perovskite SrBiO3: calculated and measured properties

Volume
- measured: 15.38 Å³/atom (diffraction)
- calculated, GGA-PBE: 15.96 Å³/atom
- calculated, PET-OMAD-S (machine-learned potential): 15.32 Å³/atom
- calculated, r²SCAN: 15.5 Å³/atom
- calculated, PET-OMat-S (machine-learned potential): 16.04 Å³/atom
- calculated, GGA-PBEsol: 15.4 Å³/atom
- calculated, r2SCAN+D3: 15.32 Å³/atom
- calculated, r2SCAN+rVV10: 15.32 Å³/atom
- calculated, MACE-MPA-0 (machine-learned potential): 16 Å³/atom
- calculated, HSEsol: 14.97 Å³/atom
- calculated, r2SCANh: 15.34 Å³/atom
- calculated, HSE: 15.36 Å³/atom
- calculated, r2SCAN-L: 15.63 Å³/atom